DFT results

Q: What does GGA-PBE give for the potassium gold antimonide K3Au3Sb2 (space group No. 166) (-0.75% uniaxial strain along [0001]) (remark: without LO-TO splitting)?
A: The maximum zone-center phonon frequency (no LO-TO splitting) is 181 1/cm.

Q: What does GGA-PBE give for perovskite Ti3AlC (at 4 GPa)?
A: The density of states N(E) averaged over approximately EF ± 0.2 eV is 0.561 states/eV per atom.

Task: estimate the RPBE result for W2Ru3 intermetallic (space group No. 166).
Answer: atomic volume 15.1 Å^3/atom

Q: What does GGA-PBE give for Cd3S2Se (space group No. 119)?
A: The heat of formation is -0.64 eV per atom.

Q: What does DFT-LDA give for cubic K2SnCl6 (space group Fm-3m) (remark: doubtful: it includes the strain energy of another functional's geometry)?
A: The relative energy E_rel (reference: P4/mnc structure) is 5.77 meV per atom.

Q: What does MACE-MPA-0 (machine-learned potential) give for Li2H2SeO5 (space group P21) (-1.6% uniaxial strain along [001])?
A: The atomic volume is 12.0 Å^3/atom.
Experimentally, unstrained Li2H2SeO5 (P21) has a volume of 11.30 Å³/atom (293 K, diffraction).

Task: estimate the DFT-LDA result for zinc tin nitride (ZnSnN2) (space group No. 160).
Answer: atomic volume 13.2 Å^3/atom

Task: estimate the LDA (VWN) result for TiSTe (space group No. 156) (remark: doubtful).
Answer: density of states N(E) averaged over approximately EF ± 0.2 eV 0.418 states/eV per atom

Task: estimate the GGA-PBEsol result for SnSi3C4 (space group Amm2) (+0.8% uniaxial strain along [100]).
Answer: lattice parameter along the a axis 3.225 Å, length of lattice vector b 6.419 Å, c-axis length 9.045 Å, ρ_calc 4.452 g/cm3, mean nearest-neighbor separation 1.917 Å and minimum first-shell distance around Sn 2.076 Å

Task: estimate the DFT-LDA result for the yttrium scandium gallium nitride YScGaN3 (space group No. 156).
Answer: me* 0.36 m0

Q: What does DFT-LDA give for Mn2CuAl intermetallic (space group No. 47) (+0.75% shear strain between [010] and [100])?
A: The magnetization M is 1.10 μB/atom.

Task: estimate the DFT-LDA result for h-BN (space group P63/mmc) (remark: without LO-TO splitting).
Answer: maximum zone-center phonon frequency (no LO-TO splitting) 1423 1/cm
When it is measured, the highest zone-centre phonon is 1366 cm⁻¹ (hexagonal, AA' stacking, Raman spectroscopy).

Q: What does DFT-LDA give for zinc-blende GaN (space group F-43m)?
A: The calculated VBM–CBM gap is 1.82 eV.
Experimentally, GaN (F-43m) has a band gap of 3.27 eV (zinc-blende, approximate value).

Q: What does DFT-LDA give for the barium strontium ruthenium oxide BaSrRu2O6 (space group No. 123) (remark: doubtful)?
A: The largest local magnetic moment (spin contribution) is 0.968 μB.

Task: estimate the GGA-PBE result for aluminum tantalate (AlTaO4) (space group No. 109) (-1.5% biaxial strain in the (001) plane).
Answer: mh* (harmonic average over directions) 1.709 m0, strain-induced change in total energy 6.090 meV per atom and average of the two in-plane principal stresses (tension taken as positive) -6.007 GPa

Task: estimate the r²SCAN result for the vanadium tantalum oxide VTaO4 (space group No. 115).
Answer: heat of formation -2.83 eV per atom